r2SCAN meta-GGA predicts that a (110)-oriented surface of AgCuHgSiS<sub>4</sub> (Pc) has a surface energy σ of 0.23 J m-2.
r2SCAN+rVV10 predicts that Ba2NiGa (Amm2) has a mass density of 5.39 g/cm3, a formation energy ΔE<sub>cp</sub> relative to the most competing phases of 99 meV/atom, a cohesive energy E<sub>c</sub> of 3.28 eV per atom and a density of states at the Fermi energy of 1.04 per eV per atom.
r2SCAN meta-GGA predicts that Sc<sub>2</sub>TiN<sub>3</sub> (C2/m) has an average volume per atom of 10.6 Å³/atom.
r2SCAN+rVV10 gives Ag<sub>2</sub>HgGeTe<sub>2</sub>Se<sub>2</sub> (C2) an average volume per atom of 28.8 Å³/atom.
HSE06, on the structure from r2SCAN+U, of the electrons alone, at long wavelengths predicts that TlGdMo<sub>2</sub>O<sub>8</sub> (Pbcn) has a birefringence δ of 0.039 and a refr. index of 1.914.
r2SCAN meta-GGA predicts that NiTeO<sub>4</sub> (P2<sub>1</sub>/c) has a magnetization M of 0.00 μB per atom.
When Cu2O (Pn-3m) is measured, the bulk modulus is 112 GPa (cuprite, simple cubic, quoted earlier experiment). r2SCAN+rVV10 gives Cu2O (Pn-3m) a bulk elastic modulus of 132 GPa.
r2SCAN meta-GGA gives NbPd<sub>6</sub>In (P4/mmm) a formation energy from the elements of -0.45 eV per atom.
r2SCAN+DMFT at 600 K with a fixed double counting, paramagnetic, from the conductivity under 0.5 eV gives Mn2AlB2 MAB phase (Cmmm) (double counting: fixed, bands: r2scan, kelvin: 600, wavelength: 5000) a DMFT plasma frequency from the optical conductivity below 0.5 eV of 2.70 eV.
r2SCAN meta-GGA gives Hf<sub>6</sub>IrSb<sub>2</sub> (P-62m) a computed band gap E<sub>g</sub> of 0.00 eV.
r2SCAN meta-GGA gives Zr<sub>2</sub>As<sub>3</sub>Se (P4mm) a computed band gap E<sub>g</sub> of 0.00 eV.
r2SCAN meta-GGA gives B2 CoGa a fraction of incident solar radiation absorbed by a flat surface of 48 %, a T<sub>vis</sub> (daylight, 10 nm thick film) of 30 %, a negative of the ratio of the real to the imaginary part of the permittivity at 633 nm of 0.00, a R(633 nm) of 49 %, a mean imaginary relative permittivity ε″ due to interband transitions in the 800–2500 nm range of 20.3 and an average 700–1350 nm optical absorption per particle volume for a small spherical nanoparticle in water of 6.6 μm² per μm³.
r2SCAN meta-GGA predicts that ZrFeAl (Cmcm) has a bulk elastic modulus of 116 GPa.
vdW-DF3-opt2 predicts that CaSb<sub>2</sub>Te<sub>4</sub> (R-3m) has a formation energy from the elements of -0.53 eV per atom.
DD-RSH-CAM with spin-orbit coupling gives Y<sub>2</sub>O<sub>2</sub>(O<sub>2</sub>) (C2/m) a computed band gap E<sub>g</sub> of 7.28 eV.
Eliashberg theory (on r2SCAN's linear response, with PBEsol's spin-orbit correction) predicts that 1T-TiTe<sub>2</sub> has an electron–phonon coupling constant times mean square phonon energy (r2SCAN, including any spin–orbit correction) of 79 meV² and a logarithmic average phonon frequency ω<sub>log</sub> in r2SCAN, including any spin-orbit correction of 14.0 meV.
Meep, on r2SCAN predicts that Ti3CN2 (P-3m1) has an extinction ratio of the wire-grid polariser at a wavelength of 193 nm of 26.5 dB and a 193 nm transmittance as a wire-grid polarizer of 29 %.
the bands' velocities (r2SCAN, with PBEsol's spin-orbit correction) predicts that Mg3TaIr4 (Im-3m) (spin-orbit: if heavy) has a plasma frequency (r2SCAN, with any SOC correction) of 4.88 eV.
r2SCAN meta-GGA gives Ca<sub>4</sub>RhIn (F-43m) a bulk elastic modulus of 36 GPa.
r2SCAN meta-GGA gives thortveitite-type In2Ge2O7 (C2/m) a mass density of 5.64 g/cm3, a formation energy ΔE<sub>cp</sub> relative to the most competing phases of 12 meV/atom and a cohesive energy E<sub>c</sub> of 4.75 eV per atom.
Boltzmann transport with scattering in proportion to the density of states (r2SCAN's bands fitted to HSE06's, with spin-orbit coupling) gives ordered Bi<sub>2</sub>Te<sub>1.5</sub>Se<sub>1.5</sub> (R3m) (temperature: 600, bands: hse06, doping: 20) a thermoelectric power for 10²⁰ electrons/cm³ at 600 K assuming a relaxation time inversely proportional to the density of states of -31 μV/K and a thermoelectric power for 10²⁰ holes/cm³ at 600 K in the DOS scattering model of 38 μV/K.
r2SCAN meta-GGA predicts that a (001)-oriented surface of LaMg<sub>4</sub>Ni (Pmma) (without spin polarization) has a surface energy σ of 0.90 J m-2.
r2SCAN+rVV10 gives a (10-1)-oriented surface of AgGe<sub>3</sub>Te<sub>4</sub> (Pm) a surface energy σ of 0.37 J m-2.
r2SCAN, from the Fermi surface predicts that Y<sub>4</sub>GeN<sub>3</sub> (P6<sub>3</sub>/mmc) has a mean intraband plasma frequency of 3.18 eV.